* hexagonal BaY [P6₃/mmc]: MS-B86bl calculated bandgap energy 0.00 eV
* tetragonal SrLa₂Au [P4mm]: r²SCAN average DOS within approximately ±0.2 eV of the Fermi level 1.190 states/eV per atom, unscreened plasma energy averaged over polarisation directions 2.969 eV, ab-plane unscreened plasma frequency 3.197 eV, unscreened plasma frequency along c 2.451 eV, directionally averaged resistivity–mean free path product 18.71 10⁻¹⁶ Ω m², in-plane ρλ product 16.49 10⁻¹⁶ Ω m²
* rhombohedral BaMgS₂O₈ [R3̄], (101̄0) biaxial strain, ε = -1.2%: PBEsol static dielectric constant 7.9
* rhombohedral ordered Mg₀.₅Zn₀.₅O [R3m], (101̄0) biaxial strain, ε = +1.2%: MACE-MPA-0+D3(BJ) (machine-learned potential) energy relative to the unstrained structure 1.993 meV atom⁻¹, mean biaxial stress (tension positive) 2.217 GPa
* rhombohedral ordered Cd₀.₈Mg₀.₂S₀.₈Se₀.₂ [R3m]: rev-vdW-DF2 calculated direct band gap 0.768 eV
* TaS2 [R-3m]: LDA atomic volume 18.5 Å^3/atom [experiment: TaS2 (Fmm2): volume 35.06 Å³/atom (diffraction)]
* tetragonal MoCo₃ [I4/mmm]: EAM (force field) frequency of the lowest Γ-point optical mode (negative values denote imaginary frequencies) 138.2 cm-1
* Nb4PdIn [P2/m]: r²SCAN atomic volume 17.9 Å^3/atom